First-principles data

Cu3Mg(OH)6Cl2 in P-3m1 | RPBE | E_form -0.9 eV atom⁻¹
rhombohedral Bi2Se3, based on the r²SCAN-rVV10 crystal structure | AFQMC | cohesion energy 3.04 eV atom⁻¹; vs experiment: cohesive energy = 2.62 eV per atom (heats of formation)
MnPd in Pm-3m | PET-OMat (a learned potential that was trained on PBE), at its own relaxed structure and not DFT's (remark: in space group P4/mmm) | E_form -0.2 eV atom⁻¹
Pb2MnO4 in P-421c | vdW-DF3-opt2 | spin moment per Mn atom 2.32 Bohr magnetons
γ-CuBr, single point on the r2SCAN geometry | r2SCAN with independent particles and HSE06's gap, at 589 nm | optical refractive index 2.28 | birefringence 0.000; vs experiment: refractive index = 2.12 (cubic)
B2 TmCd | MS2 | average volume per atom 24 A^3/atom; vs experiment: volume = 24.21 Å³/atom (diffraction)
rocksalt EuTe | HSE06+D3 | calculated minimum direct energy gap 1.17 eV
pyrochlore Yb2Ti2O7 | r2SCANh | calculated minimum direct energy gap 2.72 eV